Computed values

formula	space group	system	experiment	theory	remark	result
(100) orthorhombic Cu₂MoTi surface	Pmn2₁, orthorhombic	thickness t = 8.8 Å	-	vdW-DF	-	surface energy 1.63 J m⁻²
WMoS4	-	In substituting for W in a sheet, 1 in 6	-	PBE	doubtful: the moment doesn't fit the electron count, so bands are partly filled on this k-mesh	total magnetic moment per cell 1.495 Bohr magnetons; maximum site-projected spin moment 0.194 Bohr magnetons
(100) monoclinic ordered MgSe₀.₄Te₀.₆ surface	C2/m, monoclinic	thickness t = 9.2 Å	-	CHGNet 0.3.0 (machine-learned potential)	-	surface energy 0.18 J m⁻²
Mn2CoAu	P4/mmm	(110) surface, 6.3 Å film	-	SevenNet-0 (machine-learned potential)	not the ground state	surface energy 1.11 J m⁻²
(110) cubic GaRhLi₂ surface	F4̄3m, cubic	thickness t = 8.4 Å	-	MACE-MPA-0 (machine-learned potential)	-	surface energy 0.92 J m⁻²
monoclinic SnTiSe₄	P2/m, monoclinic	isolated sheet, 1-layer	-	PBE+D3(BJ)	-	cleavage energy 0.42 J m⁻²
Ag2Cu3Se4	P-43m	Mg substituting for Ag (site 1 of 2), 1 in 8	-	PBEsol	-	ΔE_sub -2.39 eV
trigonal In₂AlGa₃N₆	P31m, trigonal	-	-	PBEsol	-	hole effective mass (harmonic mean over directions) 0.377 m_0; G_VRH 85.45 GPa; Young's modulus E in the Hill approximation 219.6 GPa; c11 293.6 GPa; c12 121.0 GPa
monoclinic PdSeO₃	P2₁/m, monoclinic	isolated sheet, 2L	-	optB88-vdW	-	hole effective mass (harmonic mean over directions) 1.790 m_0
(001) orthorhombic TiO₂ surface	Pnma, orthorhombic	thickness t = 9.1 Å	bulk TiO2 (anatase, I41/amd): smallest direct gap 3.98 eV (experiment quoted from earlier work)	PBE	-	calculated smallest direct gap 2.667 eV
(110) chalcopyrite MgSiN₂ surface	I4̄2d, tetragonal	thickness t = 9.8 Å	-	TPSS	-	ionisation energy 5.30 eV
(110) tetragonal InSc₃YN₅ surface	I4mm, tetragonal	thickness t = 6.9 Å	-	PBE	-	calculated smallest direct gap 0.892 eV
(110) cubic NiNbSi surface	F4̄3m, cubic	thickness t = 9.9 Å	-	PBEsol	-	work function Φ 4.63 eV
PNbS4	I-4	(100) surface, 11.3 Å film	-	revPBE	doubtful: the cells may differ in a second way, such as a distortion that only some of them made, so their differences needn't come from the stated change	CBM depth below vacuum 5.31 eV
orthorhombic AlCuNi₂	Pmm2, orthorhombic	-	-	EAM (force field)	doubtful: it relaxed to a cell whose proportions differ from the given one's by over 8%; without LO-TO splitting	highest phonon wavenumber at q = 0 (without LO–TO splitting) 290 cm-1
trigonal ordered W₀.₂₅Mo₀.₇₅Se₀.₇₅Te₁.₂₅	P3m1, trigonal	neutral selenium vacancy (site 3 of 3), 36 atoms per supercell	-	rev-vdW-DF2	doubtful	total magnetic moment per cell 0.118 Bohr magnetons; maximum site-projected spin moment 0.032 Bohr magnetons